First-principles data

As measured, Al2O3 (phase not stated) has a mean surface energy of 0.905 J/m² (face). SevenNet-l3i5+D3(BJ) (machine-learned potential) gives the aluminium oxide (100) surface in Pbcn (14.2 Å thick) a surface formation energy of 1.80 J/m².
r2SCAN meta-GGA gives the Sr-122 (100) surface in I4/mmm (7.9 Å thick) (remark: doubtful) a WF of 3.99 eV.
DFT (PBEsol) gives F substituting for O (6-fold site) in Sr2NiWO6 in I4/m (1 in 18) (remark: doubtful) a M_tot per cell of 5 Bohr magnetons and a maximum spin magnetic moment on a single atom of 1.412 Bohr magnetons.
r2SCAN meta-GGA predicts that the WCr2Si6 (001) surface in C222 (19.2 Å thick) (remark: doubtful: it includes the strain energy of another functional's geometry) has a surface formation energy of 1.95 J/m².
DFT-LDA gives the Na2PdC2 (11-20) surface in P-3m1 (4.5 Å thick) an ionisation energy of 3.55 eV.
DFT (PBE) predicts that the Ag4WO4 (110) surface in I4/mmm (9.9 Å thick) (remark: doubtful: it includes the strain energy of another functional's geometry) has a surface formation energy of 0.26 J/m².
DFT (PBE) gives the Mn_Sc defect in ScZnInO4 in Imma (substituted fraction x = 1/4) a lattice parameter along the a axis of 6.212 Å, a length of lattice vector b of 6.304 Å, a c-axis lattice parameter of 9.019 Å, a mean dopant–neighbour distance over the 6 closest atoms of 2.082 Å and a lattice volume change on a per-atom basis of -1.129 %.
DFT (PBEsol) predicts that the Va_Li^0 defect in MnPd2Li in Fm-3m (supercell size: 32 atoms, reference: pure elements) has an E_form of 1.78 eV.
SevenNet-0 (machine-learned potential) predicts that the TiGeO4 (001) surface in I41/a (5.1 Å thick) (remark: doubtful: the cells may differ in a second way, such as a distortion that only some of them made, so their differences needn't come from the stated change) has a surface formation energy of 0.28 J/m².
RPBE predicts that the MgMnGe (100) surface in P4/nmm (9.7 Å thick) has a net magnetic moment μ of 0.87 μ_B/atom.
DFT (PBEsol) predicts that ordered Ga0.6Al0.4P in Cm has a cell volume per atom of 20.2 Å3/atom.
DFT (PBEsol) predicts that In2Ga2As3Sb in Cm (remark: doubtful) has a modulus of rigidity (Hill average) of 30.10 GPa, a polycrystalline Young's modulus (Hill) of 77.00 GPa, an isotropic Poisson ratio (VRH) of 0.279, a Vickers hardness H_V from an empirical formula of 4.545 GPa, a polycrystalline P-wave velocity of 4.211 km/s and a transverse elastic wave velocity in the polycrystal of 2.331 km/s.
r²SCAN+rVV10 predicts that a (110) film of InAs (about 9 Å thick) has a conduction band minimum below the vacuum level of 4.00 eV.
DFT (PBEsol) gives the Sb_Se defect in Te5Se in C2 (substituted fraction x = 1/6) a substitution energy of 0.01 eV.
DFT (PBEsol) predicts that the LiBGeO4 (100) surface in I-4 (11.3 Å thick) has an ionisation energy of 7.22 eV.
r²SCAN+rVV10 gives the Ga_i^0 defect in Ga3PSb2 in P3m1 (24-atom supercell) a density of electronic states g(E) within roughly 0.4 eV on either side of the Fermi level of 0.125 states/eV per atom.
r²SCAN+D4 gives Bi3SbTe6 in Cm a CBM effective mass of 0.12 m0.
DFT (PBEsol) gives a slab model of the (100) surface of magnesium metagermanate (thickness ≈ 11 Å, indices referred to the ordered cell, Te substituted for the outermost O) a WF of 4.79 eV.
SCAN gives the bismuth oxysulfide (100) surface in I4/mmm (7.6 Å thick) (remark: doubtful: it includes the strain energy of another functional's geometry) a surface formation energy of 0.57 J/m².
When TaS2 (P63/mmc) is measured, the formation enthalpy is -354 kJ/mol (powder, Kubaschewski's thermochemical tables). r²SCAN+rVV10 predicts that tantalum(IV) sulfide in R-3m has a formation energy of -1.24 eV/atom.
revPBE gives Zn substituting for B in calcite LuBO3 in R-3c (25% Zn) (remark: doubtful) a M_tot per cell of 1 Bohr magnetons.
DFT-LDA gives the gamma titanium aluminide (101) surface (6.9 Å thick) a density of electronic states g(E) within roughly 0.2 eV on either side of the Fermi level of 1.279 states/eV per atom.
DFT (PBEsol) gives the SrTaNO2 (010) surface in Pmc21 (17.2 Å thick) a conduction band minimum below the vacuum level of 3.98 eV.
DFT (PBE) gives the (001) surface of Ni2GeSi in P21/m (5.8 Å film) (remark: doubtful) a density of states at the Fermi level of 0.581 states/eV per atom.
DFT (PBE) gives the elemental silver (001) surface (10.4 Å thick) a nearest-neighbor distance averaged over all atoms of 2.906 Å, a film thickness t from the outermost nuclear positions of 8.213 Å and a shortest interatomic distance of 2.900 Å.
r2SCAN meta-GGA predicts that the (001) surface of Pd4Se in P-421c (11.3 Å film) has a WF of 4.72 eV.
DFT (PBE) predicts that In3GaSb4 in P-43m has a cell volume per atom of 34.8 Å3/atom.
MACE-MPA-0 (machine-learned potential) predicts that BaPbHfZrO6 in Pmmm has a formation energy of -3.04 eV/atom.
DFT (PBEsol) predicts that the α-cobalt (0001) surface in P63/mmc (15.9 Å thick) has a nearest-neighbor distance averaged over all atoms of 2.411 Å, a film thickness t from the outermost nuclear positions of 13.84 Å and a shortest interatomic distance of 2.396 Å.
HSEsol gives the Ga3PAsSb (100) surface in Imm2 (8.1 Å thick) a theoretical band gap of 1.23 eV.
SCAN gives cobalt disilicide in R-3m (at a (111) biaxial strain of -1%) a density of electronic states g(E) within roughly 0.4 eV on either side of the Fermi level of 0.339 states/eV per atom.
DFT-LDA gives an isolated sheet of ordered W0.5Mo0.5Se2 in Pmma (1 monolayer) an ionisation energy of 5.67 eV.